{"compound": "CoSeS", "space_group": "Pmn2₁, no. 31", "system": "FM", "method": "HSE06", "density of states within about 0.4 eV of the Fermi energy [states/eV per atom]": 0.199, "electron spin polarization in an energy window around EF [%]": 99.40, "maximum local spin moment [μ_B]": 1.182}
{"compound": "Sn₂AuCuLa", "space_group": "I4̄m2, no. 119", "method": "HSE06", "formation energy [eV/atom]": -0.6}
{"compound": "β-Nb₂C", "system": "under an applied pressure of 3 GPa", "method": "PBEsol", "density of states within about 0.2 eV of the Fermi energy [states/eV per atom]": 0.434}
{"compound": "MoNiCuAl", "space_group": "P4mm", "method": "PBEsol", "density [g/cc]": 8.071, "mean nearest-neighbour (NN) spacing [angstrom]": 2.513, "unit cell dimension a [angstrom]": 2.711, "average nearest-neighbor distance at the 14-coordinate Mo site [angstrom]": 2.784}
{"compound": "Mo₃WTa", "space_group": "Cm, no. 8", "system": "-1.2% biaxial strain parallel to (001)", "method": "MACE-MPA-0 (machine-learned potential)", "average volume per atom [Å³/atom]": 16}
{"compound": "RhLi₃O₄", "space_group": "I4/mmm, no. 139", "method": "vdW-DF2", "remark": "doubtful: it includes the strain energy of another functional's geometry", "formation energy [eV/atom]": -1.5}
{"compound": "NiGaSi2O6", "space_group": "R3", "system": "R3 order with 100% unlike pairs", "method": "r2SCAN", "average volume per atom [Å³/atom]": 9}
{"compound": "LaAsSb", "space_group": "P4/nmm, no. 129", "method": "HSE12s+SOC", "remark": "doubtful", "density of states within about 0.2 eV of the Fermi energy [states/eV per atom]": 0.585}
{"compound": "HgMg₄S₂Te₃", "space_group": "Cm, no. 8", "method": "HSE06", "average volume per atom [Å³/atom]": 29}
{"compound": "Zn3Al2S5Se", "space_group": "R3", "system": "+2% biaxial strain in the (0001) plane", "method": "r2SCAN+rVV10", "theoretical Eg (direct) [eV]": 2.654}
{"compound": "Tl₃ScC₃", "space_group": "P6₃/mmc, no. 194", "method": "HSE12s", "average volume per atom [Å³/atom]": 17}
{"compound": "V₂ZrNbSe₈", "space_group": "P2/m, no. 10", "system": "under an applied pressure of 1 GPa", "method": "r2SCAN+D3(BJ)", "unit cell dimension a [angstrom]": 6.060, "unit-cell parameter b [angstrom]": 3.556, "unit-cell parameter c [angstrom]": 11.88, "density [g/cc]": 5.954, "mean nearest-neighbour (NN) spacing [angstrom]": 2.548, "average nearest-neighbor distance at the 6-coordinate Nb site [angstrom]": 2.598}
{"compound": "VRb₂SeCl₅", "space_group": "I4mm, no. 107", "system": "with the lattice vectors of Rb₂NbSeCl₅", "method": "r2SCAN", "theoretical energy band gap [eV]": 0.9}
{"compound": "Hg₄P₆N₁₂S", "space_group": "I4̄3m, no. 217", "method": "LDA", "remark": "doubtful: it includes the strain energy of another functional's geometry", "formation energy [eV/atom]": -0.6}
{"compound": "C₂Cl₄N₃P", "space_group": "Cmcm, no. 63", "system": "+0.5% biaxial strain parallel to (001)", "method": "rev-vdW-DF2", "me* [m_0]": 4.88}
{"compound": "CaTe", "space_group": "Pm3̄m, no. 221", "system": "under an applied pressure of 1.5 GPa", "method": "PBEsol", "average volume per atom [Å³/atom]": 28, "experiment": "CaTe (Fm-3m) at ambient pressure: volume = 31.93 Å³/atom (diffraction)"}
{"compound": "PtNbTa", "space_group": "P4/nmm, no. 129", "method": "r2SCAN", "formation energy [eV/atom]": -0.5}
{"compound": "HfRh", "space_group": "P4/mmm", "system": "on the lattice of TiRh", "method": "PBEsol", "density of states within about 0.2 eV of the Fermi energy [states/eV per atom]": 0.816, "average vF [10⁵ m/s]": 5.370, "Voigt–Reuss–Hill shear modulus [GPa]": 68.65, "Hill Young's modulus EH [GPa]": 193.3, "single-crystal elastic constant C11 [GPa]": 416.6, "single-crystal elastic constant C12 [GPa]": 282.6}
{"compound": "GaCoLuO₄", "space_group": "Cm, no. 8", "system": "under an applied pressure of 6 GPa", "method": "r2SCAN", "net magnetic moment μ [μ_B/atom]": 0.0}
{"compound": "zircon-type VGdO₄", "system": "-2.4% axial strain along [001] at fixed cross-section", "method": "PBEsol", "mean nearest-neighbour (NN) spacing [angstrom]": 1.806, "shortest Gd nearest-neighbour distance [angstrom]": 2.318, "first-shell Gd bond distance (max.) [angstrom]": 2.400}
{"compound": "CrHfTi", "space_group": "Imma, no. 74", "method": "MACE-MPA-0 (machine-learned potential)", "average volume per atom [Å³/atom]": 17}
{"compound": "CaPbP2O8", "space_group": "C2/c", "method": "LDA", "theoretical energy band gap [eV]": 1.4}
{"compound": "InCs₂Cl₅", "space_group": "P4/mmm, no. 123", "system": "uniaxial strain ∥ [100]: +1%", "method": "MN12-SX", "theoretical energy band gap [eV]": 3.8}
{"compound": "brannerite-type ZnV2O6", "space_group": "C2/m", "system": "-1.5% biaxial strain in the (010) plane", "method": "PET-MAD-S 1.6 (machine-learned potential)", "average volume per atom [Å³/atom]": 11, "experiment": "unstrained ZnV2O6 (C2): volume = 11.07 Å³/atom (diffraction)"}